Simulation summary

PtCu2Al [P2/m]
functional: rev-vdW-DF2
mean density of states in a window of roughly ±0.2 eV centred on E_F: 0.336 states/eV per atom
⟨v_F⟩: 6.545 10⁵ m/s

HfAuGa [F-43m]
functional: HSE12
largest normal-mode wavenumber at the simulation cell's Brillouin-zone center: 198.8 cm-1

zinc-blende ZnS [F-43m], -1% biaxial strain in the (111) plane
functional: DFT-r2SCAN
cell volume per atom: 19.3 Å3/atom
expt.: unstrained ZnS (F-43m): volume 20.51 Å³/atom (diffraction)

Au3Ag2 [C2/m], +2.4% biaxial strain in the (001) plane
functional: MGGAC
mean density of states in a window of roughly ±0.2 eV centred on E_F: 0.249 states/eV per atom

CdAs2 [I4_122], -0.75% uniaxial strain along [110]
functional: DFT (LDA)
lowest optical phonon frequency at Γ (imaginary shown as negative): 48.77 cm-1

RbAgAu2Se2 [C2/m]
functional: PET-OMat-S (machine-learned potential)
cell volume per atom: 32.7 Å3/atom

Cd3SnS2Se2 [Cmmm]
functional: DFT-r2SCAN
mean density of states in a window of roughly ±0.2 eV centred on E_F: 0.119 states/eV per atom

Mo2N [I41/amd]
functional: PET-OMat-S (machine-learned potential)
lowest optical phonon frequency at Γ (imaginary shown as negative): -65.75 cm-1

ZrHf2S3Se3 [P3m1], on the lattice of ZrPt2S3Se3
functional: HSE06+D3(BJ)
computed bandgap energy: 0.21 eV

HfTeH2 [I4mm]
functional: GLLB-SC
hole conductivity effective mass (directional harmonic mean): 0.507 mₑ

ScMnCuPt [F-43m]
functional: MACE-MPA-0 (machine-learned potential)
bulk modulus B: 111 GPa

Ti3Mo3RhCu [R3]
functional: DFT-PBEsol
computed bandgap energy: 0.00 eV

In5Ga2As7 [I-4m2]
functional: DFT-r2SCAN
remark: without LO-TO splitting
ω_max(Γ): 254 cm-1

K3In2Br5 [I4/mmm]
functional: DFT-PBEsol
elastic Debye temperature θ_D: 146.6 K

Sr2GaSbO6 [I4/m]
functional: EV93
computed bandgap energy: 1.88 eV
expt.: band gap 3.52 eV (powder, 295 K, diffuse reflectance)

Hf4N4SO [Cmmm]
functional: DFT (LDA)
remark: doubtful
electron effective mass: 0.29 mₑ